compound  symmetry  system  functional  remark  formation energy [eV per atom]  lab value
AgCuZnSiSe₄  I4̄  -  PBEsol+D3(BJ)  doubtful: it includes the strain energy of another functional's geometry  -0.25  -
Li₂CaNb₂O₇  I4/mmm  -  DFT-LDA  doubtful: it includes the strain energy of another functional's geometry  -3.00  -
NaLiHfTeO₆  R3  -  hybrid DFT (HSE06)  -  -2.17  -
PuZn₂  Fd3̄m  -  DFT (PBEsol)  -  -0.27  -
TaC2  P6/mmm  -  RPA@r2SCAN  -  1.34  -
Pd₆SbTe₂  I4mm  -  DFT (r2SCAN)  -  -0.38  -
CaTiH₆  R3̄m  -  WC  doubtful: it relaxed to a cell whose proportions differ from the given one's by over 8%  -0.16  -
Hf₃Sb₂  R3̄m  -  DFT (PBEsol)  -  -0.37  -
TiSnS2Se2  Cm  -  rVV10  -  -0.77  -
Ni4Au3  I4/mmm  spins ferromagnetic  WC  doubtful: it includes the strain energy of another functional's geometry  0.11  -
YZr₂Al₄  I4/mmm  -  DFT (PBEsol)  -  -0.44  -
Mn₃Co₄Al  Cmmm  Cmmm atomic arrangement with 42% mixed pairs  DFT (PBEsol)  -  -0.16  -
Pr₂O₂S  P3̄m1  -  MS-B86bl  doubtful: the cell isn't fully relaxed  -3.14  formation enthalpy -1743 kJ/mol, or -3.612 eV/atom (powder, average of compiled experimental values)
6H-SiC  -  initial structure: P63mc, variant 2  SevenNet-l3i5 (machine-learned potential)  -  -0.27  formation enthalpy -65.2 kJ/mol (6H, 298 K)
CoPt2Zn  P4mm  -  hybrid DFT (HSE06)  -  -0.37  -
YSc2BN4  Pmmm  -  DFT (PBEsol)  -  -1.02  -
RhCo  Pm3̄m  -  vdW-DF-cx  doubtful: it includes the strain energy of another functional's geometry  0.22  -
AgAlHfSe4  I-4  -  SCAN+rVV10  doubtful: it includes the strain energy of another functional's geometry  -0.86  -
CHN₅Te₃  Cc  -  DFT (PBEsol)  doubtful: it includes the strain energy of another functional's geometry  0.44  -
Mg₂LaNi  Cmcm  -  DFT (PBEsol)  -  -0.22  -
MgCdZn₄O₆  Cm  -  hybrid DFT (HSE06)  -  -1.66  -
Ga₂Si₂S₅O  Cm  -  SevenNet-l3i5 (machine-learned potential)  -  -0.71  -
LiNbPtZn  F4̄3m  -  PET-OMat-S (machine-learned potential)  -  -0.46  -
U2Ir2Sn  P4/mbm  -  DFT (r2SCAN)  doubtful: it includes the strain energy of another functional's geometry  -0.65  -